| crystal | symmetry | system | functional | remark | result | experiment |
|---|---|---|---|---|---|---|
| tetragonal Nb2Pt3 | I4/mmm | - | PET-OMat-S (machine-learned potential) | - | lowest optical phonon at the zone centre (negative if imaginary) 23.16 cm⁻¹ | - |
| TaNb2AsBi2 | Imm2 | - | DFT (PBEsol) | - | lowest optical phonon at the zone centre (negative if imaginary) 27.74 cm⁻¹ | - |
| tetragonal NiAu | P4/nmm | under 8 GPa pressure | HSEsol | doubtful: the run may have ended in a false, metastable or unconverged electronic or spin state | lowest optical phonon at the zone centre (negative if imaginary) 50.57 cm⁻¹ | - |
| rhombohedral InAlPAs | R3m | biaxial ε∥ = +3%, (0001) plane | r2SCAN meta-GGA | - | strain normal to the (0001) plane -1.502 % | - |
| orthorhombic LaZn2GaAl | Imm2 | - | r2SCAN meta-GGA | without LO-TO splitting | highest zone-center phonon 270 cm-1 | - |
| tetragonal BeAg2TiS4 | I-42m | -2% [100] uniaxial strain | r2SCAN meta-GGA | - | energy relative to the unstrained cell 0.943 meV/atom; uniaxial stress, positive in tension -0.727 GPa | - |
| trigonal Ba3SrTa2O9 | P-3m1 | ε_biax = +2.4% in the (10-10) plane, all other strains zero | HSE06 hybrid DFT | - | mean distance to the nearest neighbour 2.174 Å; shortest distance from Sr to its first shell of neighbours 2.436 Å; longest distance from Sr to its first shell of neighbours 2.468 Å | - |
| trigonal Mg3Ir2ZnSi2 | P3m1 | - | DFT-LDA | - | density of states within about 0.2 eV of the Fermi level 0.225 states/eV per atom | - |
| tetragonal Rh2CdIn | P4/mmm | - | optB88-vdW | - | formation energy -0.27 eV/atom | - |
| orthorhombic Ba4ZrSnO8 | Cmmm | - | DFT (PBEsol) | - | formation energy -2.87 eV/atom | - |
| Cs2GeCl5I | I4mm | - | r2SCAN meta-GGA | - | hole mass (harmonic mean over directions) 1.165 m_e | - |
| cubic Co7In | Fm-3m | - | DFT (PBEsol) | - | density of states within about 0.2 eV of the Fermi level 1.553 states/eV per atom; spin polarisation near the Fermi level -74.65 %; shear modulus (Hill average) 75.34 GPa; Young's modulus (Hill average) 200.4 GPa; elastic constant C11 250.0 GPa; elastic constant C12 169.2 GPa | - |
| monoclinic Ca2N2F | C2/c | biaxial ε∥ = -2%, (001) plane | PET-OMat-S (machine-learned potential) | - | volume 14.7 Å³/atom | - |
| Sr3Bi2Se6 | R-3m | - | r2SCAN+rVV10 | - | lattice constant a 4.297 Å; lattice constant c 61.42 Å; density 5.856 g/cm³; mean distance to the nearest neighbour 3.010 Å | - |
| cotunnite-type PbBr2 | Pnma | under 2 GPa pressure | r2SCAN meta-GGA | - | lattice constant a 7.893 Å; lattice constant b 4.700 Å; lattice constant c 9.456 Å; density 6.950 g/cm³; mean distance to the nearest neighbour 2.996 Å; shortest distance from Pb to its first shell of neighbours 2.985 Å | PbBr2 (Pnma): a = 8.059, b = 4.732, c = 9.54 Å (diffraction, on the paper's own axes); PbBr2 (lead chloride type, Pnma) at ambient pressure: density 6.6 g/cm³ |
| orthorhombic TaZr2Ge6 | C222 | - | DFT (PBEsol) | without LO-TO splitting | highest zone-center phonon 258 cm-1 | - |
| monoclinic PdPt3Sn4 | Pm | - | DFT-LDA | - | density of states within about 0.4 eV of the Fermi level 0.287 states/eV per atom | - |
| rhombohedral NaScCuAgCl6 | R3 | - | HSEsol+SOC | - | calculated band gap 3.72 eV | - |
| hexagonal Mo4ZnC2P | P-6m2 | - | optB86b-vdW | - | formation energy -0.16 eV/atom | - |
| trigonal V2TiSiC4 | P3m1 | +1.5% [0001] uniaxial strain | r2SCAN meta-GGA | - | density of states within about 0.2 eV of the Fermi level 0.485 states/eV per atom; energy relative to the unstrained cell 2.174 meV/atom; uniaxial stress, positive in tension 3.907 GPa | - |
| CdZn3TeS3 | Amm2 | - | Stillinger-Weber (force field) | - | shear modulus (Hill average) 33.66 GPa; Young's modulus (Hill average) 88.86 GPa; highest zone-centre vibration of the computed cell 434.7 cm⁻¹; energy of mixing from CdZn3S4 and CdZn3Te4 in the Amm2 structure 78.41 meV/atom; Poisson's ratio (Hill average) 0.320; longitudinal speed of sound in a polycrystal 5.160 km/s | - |
| monoclinic Li2YBiTe4 | P2/m | - | DFT (PBEsol) | without LO-TO splitting | highest zone-center phonon 218 cm-1 | - |
| tetragonal CuHg2GaS4 | I-4 | - | HSE06 hybrid DFT | doubtful: it includes the strain energy of another functional's geometry | formation energy -0.46 eV/atom | - |
| tetragonal RbKAu4P2 | I-4 | - | DFT (PBEsol) | - | elastic Debye temperature 94.27 K | - |
| monoclinic MgCdHgSe3 | Cm | - | DFT-LDA | - | volume 27.2 Å³/atom | - |
| La8AgAuAl2 | I4/mmm | +1.5% shear strain between [100] and [001] | DFT (PBEsol) | - | density of states within about 0.4 eV of the Fermi level 1.010 states/eV per atom; energy relative to the unstrained cell 0.530 meV/atom; shear stress 0.389 GPa | - |
| trigonal PtPbBiO6 | P312 | - | r2SCAN meta-GGA | - | volume 14.0 Å³/atom | - |
| monoclinic Ag3ScIn2Se6 | C2/m | - | rVV10 | doubtful: it includes the strain energy of another functional's geometry | energy of mixing from AgScSe2 and AgInSe2 in the R-3m structure 16.73 meV/atom | - |
| orthorhombic PNbO4 | Cmcm | - | HSE06 hybrid DFT | - | calculated band gap 3.28 eV | - |
| cubic TiNbAl4 | F-43m | - | DFT (PBEsol) | - | density 4.404 g/cm³; mean distance to the nearest neighbour 2.693 Å; lattice constant a 7.212 Å; mean distance from the Ti site to its 16 nearest neighbours 3.023 Å | - |
| NbPt3 | Pm-3m | - | HISS | - | density of states within about 0.4 eV of the Fermi level 0.895 states/eV per atom; highest zone-centre vibration of the computed cell 174.1 cm⁻¹ | - |
| tetragonal Ti2ZnAl | I4/mmm | - | DFT (PBEsol) | - | volume 15.2 Å³/atom | - |